Calculated properties

TaTe4 [P4/mcc], +3.38% shear strain between [110] and [001] by HSE06 => calculated bandgap 0.00 eV; vs experimental value: unstrained TaTe4 (P4/mcc): band gap 0 eV (metallic, no gap)
SbBr3 [P-1] by TPSSh => calculated bandgap 2.77 eV
CdLiCsSe2 [No. 119] by HSE06 => calculated bandgap 2.64 eV
MgCN2 [I-4m2] by r2SCAN => calculated bandgap 4.20 eV
TaScCa2O6 [No. 225] by evGW@r2SCAN => calculated bandgap 6.13 eV
ordered Si0.5Ge0.25Sn0.25 [No. 8] by HSE06 => calculated bandgap 0.34 eV
RuTi3 [No. 71], constrained to the Zr3Ru lattice by HSE06 => calculated bandgap 0.00 eV
CuNi3 [No. 166] by PBEsol+DMFT => calculated bandgap 0.00 eV
MoNb [No. 74] by HSE06 => calculated bandgap 0.00 eV
InAlPSb [R3m] by r2SCAN (remark: doubtful: the gap is so narrow that the bands may be crossed or inverted) => calculated bandgap 0.13 eV
TaCuAg2Te4 [No. 111] by HSE06 => calculated bandgap 1.89 eV
GaAgSe2 [No. 115], uniaxial [110] strain of +0.8% by LDA => calculated bandgap 0.00 eV; vs experimental value: unstrained GaAgSe2 (I-42d): band gap 1.8 eV
Fe3YLa2Si6 [No. 12], applied [100]–[010] shear of +3.38% by r2SCAN => calculated bandgap 0.00 eV
Mo2Nb [No. 65], constrained to the WMo2 lattice by HSE06 => calculated bandgap 0.00 eV
Sn8CoFe3 [No. 89] by HSE06 (remark: doubtful: the cell isn't fully relaxed) => calculated bandgap 0.00 eV
K2PbSe2 [P-3m1] by LDA => calculated bandgap 1.09 eV
InBaSi2Ge [No. 44] by HSE06 => calculated bandgap 0.00 eV
Hf3S4Se2 [No. 156] by evGW0@r2SCAN => calculated bandgap 1.71 eV
delafossite AlAgO2 [No. 166], +1.6% (0001) biaxial strain, out-of-plane dimension fixed by rVV10 => calculated bandgap 1.33 eV; vs experimental value: unstrained AlAgO2 (R-3m): optical gap 3.6 eV (powder, diffuse reflectance)
Rh2RuCuTi8 [No. 139] by PBEsol => calculated bandgap 0.00 eV
YKSe2 [No. 164] by M06 => calculated bandgap 3.69 eV
AsSI [No. 156], constrained to the SbSI lattice by r2SCAN0 => calculated bandgap 2.63 eV
ordered Ge0.5Si0.5C [No. 115], +3% (001) biaxial strain, out-of-plane dimension fixed by LDA (VWN) => calculated bandgap 1.64 eV
In2NSb [No. 156], constrained to the In2NAs lattice by HSE06 => calculated bandgap 0.00 eV